First-principles data

| Formula | Symmetry | Case | Functional | Result | lab value |
|---|---|---|---|---|---|
| GeSi6C | R3m | - | LDA | N(E) within ~0.2 eV of E_F 0.051 states/eV per atom | - |
| Cu2HfSe2Te | C2/m | (110) surface, 7.7 Å film | r2SCAN+rVV10 | VBM depth below vacuum 5.5 eV | - |
| ScCo6Ge4Si2 | P6/mmm | (10-11) surface, 3.7 Å film | vdW-DF3-opt2 | N(E) within ~0.2 eV of E_F 0.829 states/eV per atom | - |
| CuTa | - | (101)-cut slab, about 10 Å thick ({221} on the underlying cubic axes), with Ag for the outermost Cu | HSE06 | calculated E_g 0.0 eV | - |
| SnZnCa(110) | F-43m | 7.0 Å film | r2SCAN | VBM depth below vacuum 3.9 eV | - |
| lanthanum dititanate(110) | C2/m | 5.8 Å film | MACE-MPA-0 (machine-learned potential) | surface energy 0.8 J m-2 | - |
| BiNbO4 | I41/a | neutral Nb vacancy, 24-atom cell | r2SCAN | total magnetic moment per cell 1 μB; max. atomic spin moment m_s 0.106 μB | - |
| ZnRh5W4(110) | P4/mmm | 7.8 Å film | r2SCAN+SOC | E_vac − E_F 4.7 eV | - |
| 1T'-molybdenum ditelluride | - | nanosheet, 2 layers | r2SCAN+D3(BJ) | E_vac − E_F 4.7 eV | MoTe2 (1T' (monoclinic), P21/m): work function = 4.5 eV (film, UPS) |
| ZnCu5Pt2 | Pbam | neutral zinc-on-platinum antisite defect, 32-atom cell | r2SCAN+SOC | N(E) within ~0.4 eV of E_F 0.239 states/eV per atom | - |
| Al4FeMn(101) | P4/mmm | 5.6 Å film | r2SCAN | magnetic moment 0.8 μB per atom | - |
| MgZrIrIn | F-43m | - | r2SCAN+D3(BJ) | calculated largest energy gap near the Fermi level 0.919 eV; calculated gap between the highest occupied and lowest unoccupied levels 0.919 eV | - |
| SnLaSe | I4/mmm | neutral selenium self-interstitial, 30-atom cell | HSE06 | N(E) within ~0.4 eV of E_F 0.190 states/eV per atom | - |
| gold(I) iodide | C2/m | nanosheet, 1 layer | PBEsol+D3(BJ) | calculated E_g 1.5 eV | - |
| NiSi | Pmmn | - | HISS | N(E) within ~0.4 eV of E_F 0.192 states/eV per atom | - |
| ScW2Al4 | I4/mmm | In substituting for Al, 1 in 16 | r2SCAN | substitution energy E_sub 1.1 eV | - |